DFT results

formula & symmetry & case & functional & remark & result & expt. \\
\hline
BAlP$_{2}$ & R3m, #160 & - & GGA-PBE & - & total (electronic + ionic) dielectric constant 10.8 & - \\
LiV$_{6}$O$_{15}$ & Cm, #8 & - & PBE+U & - & maximum spin magnetic moment on a single atom 0.980 Bohr magnetons & - \\
TiTaNbRu3 & Pmm2 & -2.25% biaxial strain in the (001) plane, other dimensions held & PET-OMAD-S (machine-learned potential) & - & energy difference ΔE with respect to the unstrained lattice 24.85 meV per atom; average in-plane stress (tensile positive) -12.47 GPa & - \\
Bi$_{2}$Te$_{2}$Se & R-3m, #166 & under biaxial strain of -1% in the (0001) plane & PBE+D3(BJ) & - & lattice parameter a 4.255 angstrom; lattice constant c 30.08 angstrom; density ρ 7.944 g/cm³; mean NN distance 3.050 angstrom; minimum first-shell distance around Te 3.043 angstrom; maximum distance from Te to its first-shell neighbors 3.043 angstrom & unstrained Bi2Te2Se (kawazulite, R-3m): density 8.08 g/cm³ (calculated from X-ray cell); unstrained Bi2Te2Se (tetradymite type, R-3m): a = 4.28, c = 29.86 Å (hexagonal axes) \\
tetragonal SrRuO$_{3}$ & I4/mcm, #140 & under biaxial strain of -1.2% in the (001) plane & GGA-PBE & - & total magnetic moment per atom 0.38 μB per atom & unstrained SrRuO3 (perovskite): saturation moment per atom 0.32 μB (approximate, ground state) \\
ordered In$_{0.5}$Ga$_{0.5}$Te & I222, #23 & under 3 GPa & r²SCAN & - & mean atomic volume 28.1 Å3/atom & - \\
YAlPAs & R3m, #160 & - & GGA-PBE & - & harmonic average of the effective mass of holes over crystal directions 0.398 m0 & - \\
PdNiSi$_{2}$ & P2$_{1}$/m, #11 & under biaxial strain of +1.5% in the (001) plane & GGA-PBEsol & - & maximum distance from Pd to its first-shell neighbors 2.821 angstrom; perpendicular strain ε$_{⊥}$ along the (001) normal -1.576 % & - \\
HfNbCN & P4/mmm, #123 & - & LDA & - & density of states within about 0.2 eV of the Fermi energy 0.349 states/eV per atom; mean magnitude of the group velocity on the Fermi surface 8.008 10⁵ m/s & - \\
alpha-cristobalite SiO$_{2}$ & - & under biaxial strain of +3% in the (110) plane & GLLB-SC & - & calculated bandgap energy 10.01 eV & unstrained SiO2 (phase not stated): band gap 9.0 eV (300 K) \\
CoNi2Si6 & Immm & -1.5% biaxial strain in the (001) plane & r²SCAN & - & density of states within about 0.2 eV of the Fermi energy 0.119 states/eV per atom & - \\
HfTi$_{5}$C$_{3}$N$_{3}$ & Pm, #6 & shear strain of +1.5% between the [001] and [010] directions & PW91 & - & density of states within about 0.4 eV of the Fermi energy 0.323 states/eV per atom & - \\
Mg$_{2}$PtLi & P6$_{3}$/mmc, #194 & using the Mg$_{2}$PtPb cell parameters & GGA-PBEsol & - & density of states within about 0.2 eV of the Fermi energy 0.415 states/eV per atom & - \\
ordered Mg$_{1.5}$Cd$_{0.5}$NI & Cmm2, #35 & +2.4% strain along the [010] axis, no transverse cell relaxation & HSE06@PBE & doubtful: the step to a band edge, which was taken from another method's bands, may not hold here & calculated smallest valence-to-conduction band gap at the same k-point 1.658 eV & - \\
ordered Ta$_{0.5}$Nb$_{0.5}$P & Pmm2, #25 & -0.5% [100] uniaxial strain & LDA & - & mean atomic volume 15.4 Å3/atom & - \\
CoNiAl$_{5}$ & Cm, #8 & - & GGA-PBEsol & - & density of states within about 0.2 eV of the Fermi energy 0.520 states/eV per atom & - \\
ScNbTe2 & P-3m1 & - & PET-OMAD-S (machine-learned potential) & - & softest optical mode frequency at q = 0 (negative if unstable) 130.4 cm⁻¹ & - \\
RuVCN & P3m1, #156 & using the RuMoCN cell parameters & GGA-PBE & - & density of states within about 0.2 eV of the Fermi energy 0.662 states/eV per atom & - \\
Mo$_{3}$TaS$_{8}$ & P-6m2, #187 & - & r²SCAN+D3(BJ)-ATM & doubtful: it includes the strain energy of another functional's geometry & ΔE$_{f}$ -1.10 eV per atom & - \\
KAu$_{3}$S$_{2}$ & C2/m, #12 & using the RbAu$_{3}$S$_{2}$ cell parameters & GGA-PBE & - & CBM effective mass 0.37 m0 & - \\
GeZrO4 & Cmmm & - & MACE-MPA-0 (machine-learned potential) & - & ΔE$_{f}$ -2.56 eV per atom & - \\
CrTiMoN$_{3}$ & P3m1, #156 & - & MACE-MPA-0 (machine-learned potential) & without LO-TO splitting & ω$_{max}$(Γ) 472 cm⁻¹ & - \\
shandite-type Pd$_{3}$Pb$_{2}$S$_{2}$ & - & -1% [11-20] uniaxial strain & GGA-PBE & - & energy difference ΔE with respect to the unstrained lattice 0.331 meV per atom; uniaxial stress (+ tensile, − compressive) -0.471 GPa & - \\
ordered Ge$_{1.5}$Si$_{1.5}$N$_{4}$ & C2, #5 & under biaxial strain of +2% in the (010) plane & SevenNet-l3i5 (machine-learned potential) & - & mean atomic volume 10.8 Å3/atom & - \\
GdIn & Pm-3m, #221 & using the CaIn cell parameters & PBEsol+SOC & - & mean magnitude of the group velocity on the Fermi surface 2.206 10⁵ m/s; maximum spin magnetic moment on a single atom 6.877 Bohr magnetons & - \\
Sb$_{2}$S$_{3}$ & C2/m, #12 & - & PET-OMat-S+D3(BJ) (machine-learned potential) & - & mean atomic volume 23.9 Å3/atom & Sb2S3 (Pnma): volume 24.25 Å³/atom (173 K, diffraction) \\
ordered Mo$_{0.5}$W$_{0.5}$O$_{3}$ & P4/mmm, #123 & (001)-plane biaxial strain: +1.5%, cell clamped out of plane & r²SCAN & - & energy difference ΔE with respect to the unstrained lattice 12.41 meV per atom; average in-plane stress (tensile positive) 9.303 GPa & - \\
ordered W$_{0.5}$Mo$_{0.5}$S$_{0.75}$Se$_{1.25}$ & P3m1, #156 & under biaxial strain of -1% in the (0001) plane & MACE-MPA-0+D3(BJ) (machine-learned potential) & - & mean atomic volume 19.2 Å3/atom & - \\
BiCr$_{3}$F$_{12}$ & Im-3m, #229 & - & PBE+U & - & maximum spin magnetic moment on a single atom 2.910 Bohr magnetons & - \\
Ti$_{2}$NbCo$_{2}$Al$_{3}$ & Pmm2, #25 & -3.6% strain along the [100] axis, no transverse cell relaxation & GGA-PBE & - & mean NN distance 2.562 angstrom; minimum first-shell distance around Nb 2.559 angstrom; maximum distance from Nb to its first-shell neighbors 2.812 angstrom & - \\
SrHfTe$_{6}$ & - & two-dimensional crystal & AM05 & - & density of states within about 0.2 eV of the Fermi energy 0.369 states/eV per atom & - \\
ScAlAs$_{2}$ & P4/mmm, #123 & - & MACE-MPA-0 (machine-learned potential) & - & ΔE$_{f}$ -0.70 eV per atom & - \\